Simulation summary

orthorhombic Ti3ScB5O in Cmcm, orthorhombic, no spin by r2SCAN -> G-modulus 211 GPa, Young's modulus 485 GPa
Y2GeI2 in R-3m by r2SCAN+D4 -> total magnetic moment per atom 0.00 μB/atom
hexagonal GaBaSi in P-6m2, hexagonal by r2SCAN+rVV10 -> atomic volume 26.4 Å^3/atom
Li4CoTiO6 in P2/m by r2SCAN+U -> calculated minimum direct band gap 2.04 eV
orthorhombic InMgLuSrSe5 in Cmc21, orthorhombic by HSE06 -> calculated minimum direct band gap 1.99 eV
rhombohedral V3SiB4 in R-3m, rhombohedral by r2SCAN -> maximum local moment m_max 0.80 μB, magnetic polarization J 0.33 T, abs((N_↑ − N_↓)/(N_↑ + N_↓)) at EF 8 %, energy change from FM to the most stable non-FM ordering 14 meV per magnetic atom
monoclinic ThGdC2Br in Cm, monoclinic by r2SCAN+rVV10 -> formation energy per atom -0.91 eV per atom
monoclinic YPS in P21/m, monoclinic by r2SCAN -> formation energy per atom -1.80 eV per atom
rhombohedral GaTe in R3m, rhombohedral by r2SCAN+D3 -> formation energy per atom -0.42 eV per atom; vs expt.: GaTe (C2/m): formation enthalpy = -78 kJ/mol (298 K, calorimetry)
Fe8H3 in Pbam by PBEsol -> total magnetic moment per atom 0.00 μB/atom
tetragonal Ag3Ba2O4Br2 in I4/mmm, tetragonal by r2SCAN -> crystal density 5.50 g/cm³, formation energy ΔEcp relative to the most competing phases 64 meV atom⁻¹, cohesive energy 3.75 eV per atom, DOS at the Fermi level 0.12 per eV per atom
3R delafossite CuYO2 by r2SCAN -> crystal density 5.00 g/cm³, formation energy ΔEcp relative to the most competing phases 19 meV atom⁻¹, cohesive energy 6.02 eV per atom
Rb5LiO2S in P4/mmm by G0W0 with the Bethe-Salpeter equation (from r2SCAN) -> calculated Eg^opt (G0W0+BSE) 1.89 eV, lowest direct excitonic transition energy from G₀W₀ and the Bethe–Salpeter equation 1.90 eV, calculated binding energy of the exciton associated with the optical gap 0.77 eV
orthorhombic NiWB2 in Pnma, orthorhombic by r2SCAN -> atomic volume 9.1 Å^3/atom
LiVO2 in I41/amd, gap: HSE06, wavelength: 589, thickness: 500 by r2SCAN+U with independent particles and HSE06's gap, where absorption reaches 1 per μm (remark: by direct transitions alone, 0.18 eV above the indirect gap) -> photon energy at which the absorption coefficient reaches 1 μm⁻¹ 2.87 eV
tetragonal Ba3SiO3 in P4/nbm, tetragonal, gap: HSE06, wavelength: 808, thickness: 500 by r2SCAN -> calculated Kane energy EP of the lowest direct interband transition 1.40 eV
hexagonal AuPt in P63mc, hexagonal by r2SCAN -> formation energy per atom 0.03 eV per atom
orthorhombic MgCO3 in Pmmn, orthorhombic by PBE -> total magnetic moment per atom 0.00 μB/atom
hexagonal ReTiBa2O6 in P63/mmc, hexagonal by r2SCAN -> calculated E_gap 0.62 eV
monoclinic Au4Pt13Sr2 in C2/m, monoclinic by r2SCAN -> total magnetic moment per atom 0.00 μB/atom
B35 FeGe by PBE -> atomic volume 14.4 Å^3/atom; vs expt.: FeGe (P213): volume = 12.89 Å³/atom (diffraction)
(C12H8Cl)Cl in P-1 by r2SCAN+D4 -> crystal density 1.56 g/cm³
orthorhombic BaNaH3 in Imma, orthorhombic by r2SCAN -> total magnetic moment per atom 0.00 μB/atom
VSe in P4/nmm by r2SCAN+rVV10 -> maximum local moment m_max 1.40 μB, magnetic polarization J 0.00 T, abs((N_↑ − N_↓)/(N_↑ + N_↓)) at EF 0.0 %, energy change from FM to the most stable non-FM ordering -93.5 meV per magnetic atom